Calculated properties

At the HSE06 level, SnIr2Te2S [P21] shows a theoretical Eg^dir of 1.29 eV.
At the HSE06 level, TlTaO3 [Fd-3m] shows a theoretical Eg^dir of 1.98 eV, a theoretical SOC-corrected band gap of 0.93 eV, a mass per unit volume of 9.50 g/cc and an energy above the convex hull of competing phases of -49 meV atom⁻¹.
According to HSE06, tetragonal bismuth aluminum oxide (BiAlO4) [#109] has a theoretical Eg^dir of 1.32 eV.
At the HSE06 level, tetragonal BaLa2AlO4N [#140] shows a theoretical Eg^dir of 2.67 eV.
In experiments on MgGeP2 (sphalerite, F-43m), the band gap is 2.0 eV and the density is 2.92 g/cm³ (298 K, X-ray). At the HSE06 level, chalcopyrite MgGeP2 shows a theoretical Eg^dir of 2.11 eV, a theoretical SOC-corrected band gap of 2.10 eV, a mass per unit volume of 2.99 g/cc and an energy above the convex hull of competing phases of 3 meV atom⁻¹.
At the HSE06 level, triclinic NaMg6AlGe3O13(OH)F [#2] shows a theoretical Eg^dir of 3.06 eV.
At the HSE06 level, rhombohedral La12GaSn2VO24 [#148] shows a theoretical Eg^dir of 1.78 eV and a theoretical SOC-corrected band gap of 1.77 eV.
According to HSE06, monoclinic indium gallium iodide (InGaI3) [#14] has a theoretical Eg^dir of 3.03 eV and a theoretical SOC-corrected band gap of 2.82 eV.
In the lab, Ga2AlN3 (alloy, P63mc) shows a band gap of 4.09 eV (film, photoluminescence peak). According to HSE06, tetragonal gallium aluminum nitride (Ga2AlN3) [#115] has a theoretical Eg^dir of 3.20 eV and a theoretical SOC-corrected band gap of 3.19 eV.
According to HSE06, triclinic lithium molybdenum sulfide (Li2Mo3S4) [#2] has a theoretical Eg^dir of 2.29 eV and a theoretical SOC-corrected band gap of 2.11 eV.
According to HSE06, monoclinic gallium chloride (GaCl3) [#14] has a theoretical Eg^dir of 5.41 eV.
At the HSE06 level, VO2F [P3121] shows a theoretical Eg^dir of 3.18 eV, a mass per unit volume of 3.39 g/cc and an energy above the convex hull of competing phases of 54 meV atom⁻¹.
According to HSE06, CuZn2RhO4 [P-3m1] has a theoretical Eg^dir of 2.90 eV, a theoretical SOC-corrected band gap of 2.56 eV, a mass per unit volume of 6.34 g/cc and an energy above the convex hull of competing phases of 16 meV atom⁻¹.
At the HSE06 level, MgHfSi2Te6 [R3] shows a theoretical Eg^dir of 1.99 eV.
According to HSE06, rhombohedral LuMg2SbO6 [#148] has a theoretical Eg^dir of 5.58 eV and a theoretical SOC-corrected band gap of 5.39 eV.
At the HSE06 level, monoclinic Bi2GeTeO8 [#13] shows a theoretical Eg^dir of 4.30 eV and a theoretical SOC-corrected band gap of 3.92 eV.
At the HSE06 level, wurtzite-derived CdGeN2 shows a theoretical Eg^dir of 2.30 eV, a theoretical SOC-corrected band gap of 2.30 eV, a mass per unit volume of 6.77 g/cc and an energy above the convex hull of competing phases of 59 meV atom⁻¹.
According to HSE06, SrLaMnAlO6 [F-43m] has a theoretical Eg^dir of 3.27 eV.
In experiments on ZrO2 (monoclinic, P21/c), the smallest direct gap is 5.3 eV (electron energy loss spectroscopy). According to r2SCAN, anatase-type ZrO2 has a theoretical Eg^dir of 4.70 eV.
At the HSE06 level, RbY3(CN2)5 [P21/m] shows a theoretical Eg^dir of 3.76 eV.
At the HSE06 level, cubic RbK3PO3N [#198] shows a theoretical Eg^dir of 2.32 eV and a theoretical SOC-corrected band gap of 2.32 eV.
At the HSE06 level, trigonal CdZnGaAsS2 [#156] shows a theoretical Eg^dir of 1.58 eV.
According to HSE06, tetragonal LiTlMgZnS4 [#82] has a theoretical Eg^dir of 2.68 eV and a theoretical SOC-corrected band gap of 2.66 eV.
At the HSE06 level, orthorhombic yttrium indium titanium oxide (YInTiO5) [#62] shows a theoretical Eg^dir of 4.61 eV, a theoretical SOC-corrected band gap of 4.24 eV, a mass per unit volume of 5.36 g/cc and an energy above the convex hull of competing phases of 56 meV atom⁻¹.
According to r2SCAN, tetragonal silver zinc aluminum selenide (AgZn2AlSe4) [#121] has a theoretical Eg^dir of 1.66 eV.
At the HSE06 level, monoclinic magnesium chromium fluoride (Mg3Cr2F12) [#14] shows a theoretical Eg^dir of 5.55 eV.
According to HSE06, monoclinic Be2InAsTe2 [#9] has a theoretical Eg^dir of 2.53 eV and a theoretical SOC-corrected band gap of 2.00 eV.
According to HSE06, Rb3Rh2I9 [R3m] has a theoretical Eg^dir of 1.89 eV and a theoretical SOC-corrected band gap of 1.52 eV.
According to r2SCAN, hexagonal copper beryllium aluminum oxide (CuBe3AlO5) [#186] has a theoretical Eg^dir of 2.72 eV.
When MnO2 (pyrolusite, P42/mnm) is measured, the band gap is 0.25 eV. According to HSE06, R-MnO2 has a theoretical Eg^dir of 3.09 eV.
In the lab, SrZn2N2 (P-3m1) shows a band gap of 1.6 eV (powder). According to HSE06, orthorhombic strontium zinc nitride (SrZn2N2) [#62] has a theoretical Eg^dir of 1.67 eV, a theoretical SOC-corrected band gap of 1.67 eV, a mass per unit volume of 6.20 g/cc and an energy above the convex hull of competing phases of 63 meV atom⁻¹.
At the HSE06 level, monoclinic Rb4AsBr3 [#4] shows a theoretical Eg^dir of 1.30 eV.